Calculated properties

- Cs$_2$CaSe$_2$ in Ibam: PET-OMAD-S (machine-learned potential) volume 41 Å³/atom
- Ca$_4$Cu$_4$SbAs$_3$ in I4mm: DFT (r2SCAN) volume 20 Å³/atom
- BaRh$_2$P$_2$ in I4/mmm: DFT-LDA volume 19 Å³/atom
- CdPb$_4$Te$_5$ in I4/mmm: rMS-RPBEl volume 33 Å³/atom
- CoNiGe2Si2 in R-3m: hybrid DFT (HSE06) volume 14 Å³/atom
- Li$_2$Ga in Cmcm, uniaxially strained by +2% along [010]: PET-MAD-S 1.6 (machine-learned potential) volume 15 Å³/atom; vs experiment: unstrained Li2Ga (Cmcm): volume 15.83 Å³/atom (diffraction)
- Pt$_2$Cd$_2$SSe$_3$ in R3m: SevenNet-l3i5 (machine-learned potential) volume 21 Å³/atom
- ZnHgSSe in Cc: DFT (r2SCAN) volume 24 Å³/atom
- Y$_3$GaSe$_2$ in Immm, (001) plane strained biaxially by -2%: PET-OMAD-S (machine-learned potential) volume 23 Å³/atom
- KNa2P in Pmmn, +1.5% biaxial strain in the (001) plane: hybrid DFT (HSE06) volume 28 Å³/atom
- Ta$_3$Mo$_5$ in Im$\bar{3}$m: PET-OMAD-S (machine-learned potential) volume 16 Å³/atom
- Na3Ca3P2Sb in P-62m: DFT (r2SCAN) volume 25 Å³/atom